Formula; Symmetry; System; experimental value; Functional; Remark; Result
Nd2MnO4; I4/mmm; -; -; PBE; doubtful: differences from other cells or methods may come from unequal k-meshes, smearings or other settings; largest spin moment on one atom 2.849 μB
rhombohedral Mn2 S1 Te1; R-3m; -; -; SCAN; -; largest spin moment on one atom 4.036 μB
MgNiO2; R-3m; -2.4% biaxial strain in the (0001) plane; -; PBEsol; -; "largest spin moment on one atom 1.512 μB; energy relative to the unstrained cell 12.22 meV/atom; mean in-plane stress, positive in tension -9.067 GPa"
rhombohedral Ba1 Mn4 Ni3 O12; R-3; -; -; r2SCAN; -; largest spin moment on one atom 3.760 μB
2H-BaMnO3; P63/mmc; spin-polarized, FM; BaMnO3 (P63/mmc): ordered moment 1.31 μB (for Mn, 1.7 K, neutron powder diffraction); AM05; -; largest spin moment on one atom 2.454 μB
perovskite KNiF3; -; (001)-plane biaxial strain: +1.5%, cell clamped out of plane; unstrained KNiF3 (perovskite, Pm-3m): ordered moment 1.9 μB (for Ni, neutron diffraction); PBEsol+U; not the ground state; "largest spin moment on one atom 1.804 μB; energy relative to the unstrained cell 4.045 meV/atom; mean in-plane stress, positive in tension 3.121 GPa"
spinel CdCr2S4; Fd-3m; -; ordered moment 3 μB (normal cubic spinel, single crystal, for Cr, 2 K, SQUID magnetometry); r2SCAN; -; largest spin moment on one atom 3.073 μB
I2 Mn1; -; isolated sheet; -; PBE; not the ground state; largest spin moment on one atom 4.647 μB
monoclinic Au1 O4 V1; C2/c; -; -; PBE+U; -; largest spin moment on one atom 0.000 μB
rhombohedral Fe3 O6 Ti1; R3; -; -; PBE+U; -; largest spin moment on one atom 4.211 μB
MnBr2; C2/m; -; MnBr2 (trigonal, P-3m1): ordered moment 5 μB (for Mn, 1.35 K); r²SCAN+rVV10; -; largest spin moment on one atom 4.499 μB
monoclinic Li3 Mn4 Ni1 O8; C2/m; -; -; PBE+U; -; largest spin moment on one atom 4.400 μB